First-principles data

With revPBE, we obtain for InGaAl2Sb4 (Pmm2) a calculated VBM–CBM gap of 0.26 eV. Calculations on WNbO<sub>4</sub> (Cmmm) (-1.5% [010] uniaxial strain) with SCAN yield a calculated VBM–CBM gap of 0.00 eV. With LDA, we obtain for Mg<sub>6</sub>O<sub>5</sub>S (P2/m) (-0.75% [010] uniaxial strain) a calculated VBM–CBM gap of 1.69 eV. With LDA (VWN), we obtain for LaTaP<sub>2</sub>Cl<sub>2</sub> (R-3m) (P = 2 GPa) a calculated VBM–CBM gap of 0.00 eV. With LDA, we obtain for ordered AlAs<sub>0.25</sub>P<sub>0.25</sub>Sb<sub>0.5</sub> (Pmm2) (Pm-type order, 62% pairs of dissimilar atoms) a calculated VBM–CBM gap of 0.56 eV. Calculations on MoNbCN (Pm) (on the lattice of TaNbCN) with LDA yield a calculated VBM–CBM gap of 0.00 eV. Calculations on ordered Ge<sub>0.5</sub>Sn<sub>0.5</sub>O<sub>2</sub> (Cmmm) with r2SCAN0 yield a calculated VBM–CBM gap of 3.64 eV. With HSE06, we obtain for H12CuSnN2O6 (P-1) a calculated VBM–CBM gap of 4.01 eV. Calculations on PbTaCSn (P3m1) with LDA yield a calculated VBM–CBM gap of 0.00 eV. Calculations on a two-dimensional crystal of ordered PtS<sub>0.5</sub>Se<sub>1.5</sub> (in-plane strain: -1%, biaxial) with LDA yield a calculated VBM–CBM gap of 1.44 eV. Calculations on cubic SrTiO3 (Pm-3m) (at 6 GPa) with GW (G0W0@PBE) yield a calculated VBM–CBM gap of 3.40 eV. In the lab, SrTiO3 (cubic perovskite, Pm-3m) at ambient pressure shows a band gap of 3.25 eV. Calculations on ordered HfSn<sub>0.5</sub>Si<sub>0.5</sub>O<sub>4</sub> (I-4m2) with LDA yield a calculated VBM–CBM gap of 3.44 eV. With HSE06@PBE, we obtain for GaB<sub>4</sub>P<sub>5</sub> (Cm) a calculated VBM–CBM gap of 1.17 eV. Calculations on ZnIn<sub>2</sub>Se<sub>4</sub> (Ama2) with r2SCAN0 yield a calculated VBM–CBM gap of 2.67 eV. Measurements on ZnIn2Se4 (I-4) find a band gap of 1.82 eV. Calculations on CuGaW<sub>2</sub>O<sub>8</sub> (C2/c) (in the CuInW<sub>2</sub>O<sub>8</sub> lattice) with B3LYP yield a calculated VBM–CBM gap of 2.06 eV. With r2SCAN+rVV10, we obtain for ZrWN<sub>2</sub> (P-6m2) a calculated VBM–CBM gap of 0.00 eV. Calculations on ZrMoN2 (P-6m2) with WC yield a calculated VBM–CBM gap of 0.00 eV. With HSE06, we obtain for TiOF<sub>2</sub> (P4/mmm) (P = 4.5 GPa) a calculated VBM–CBM gap of 3.87 eV. Measurements on TiOF2 (cubic, Pm-3m) at ambient pressure find a band gap of 2.97 eV (powder, UV-Vis diffuse reflectance). Calculations on PbSc<sub>2</sub>ZrO<sub>6</sub> (P4/mmm) with PBE0 yield a calculated VBM–CBM gap of 2.53 eV. With r2SCAN, we obtain for HfTi<sub>3</sub>NbN<sub>5</sub> (R3m) (under biaxial strain of +0.5% in the (0001) plane) a calculated VBM–CBM gap of 0.00 eV. With vdW-DF-C09, we obtain for ordered GaTe<sub>0.125</sub>Se<sub>0.875</sub> (P3m1) (+1% [11-20] uniaxial strain) a calculated VBM–CBM gap of 0.46 eV. Calculations on WSeTe (P-6m2) (-0.5% biaxial strain in the (0001) plane) with rev-vdW-DF2 yield a calculated VBM–CBM gap of 0.71 eV. Calculations on SrPtAs (P6<sub>3</sub>/mmc) (-3.6% [1-100] uniaxial strain) with WC yield a calculated VBM–CBM gap of 0.00 eV. Measurements on unstrained SrPtAs (P63/mmc) find a band gap of 0 eV (a metal, no gap). Calculations on skutterudite LaOs<sub>4</sub>Sb<sub>12</sub> with AM05 yield a calculated VBM–CBM gap of 0.00 eV. In experiments on it, the band gap is 0 eV (a metal, no gap). Calculations on AlInGa₄As₆ (aluminum indium gallium arsenide) (Cm, No. 8) with PBE0@PBE yield a calculated VBM–CBM gap of 1.91 eV. With HSE06@PBE, we obtain for Sr<sub>2</sub>PtSeO<sub>6</sub> (C2/m) a calculated VBM–CBM gap of 3.65 eV. Calculations on YLuSi<sub>2</sub>O<sub>7</sub> (C2) (in the LuInSi<sub>2</sub>O<sub>7</sub> lattice) with PBE yield a calculated VBM–CBM gap of 4.94 eV. Calculations on ordered Ge<sub>0.5</sub>Si<sub>0.5</sub>O<sub>2</sub> (P2<sub>1</sub>) with PBEsol yield a calculated VBM–CBM gap of 4.13 eV. With PBE+D3(BJ), we obtain for Bi<sub>2</sub>Te<sub>3</sub> (R-3m) a calculated VBM–CBM gap of 0.25 eV. Experimentally, Bi2Te3 (R-3m) has a band gap of 0.15 eV (tellurobismuthite). Calculations on HfSnSe<sub>4</sub> (P-3m1) (+1.6% biaxial strain in (0001), no Poisson relaxation) with optB88-vdW yield a calculated VBM–CBM gap of 0.31 eV. With r2SCAN, we obtain for Sn<sub>5</sub>SiGe<sub>6</sub> (P31m) (under biaxial strain of -1% in the (0001) plane) a calculated VBM–CBM gap of 0.00 eV. Calculations on WMoSe2Te2 (P3m1) (-1.6% uniaxial strain along [1-100]) with GW (G0W0@PBE) (remark: doubtful) yield a calculated VBM–CBM gap of 0.85 eV.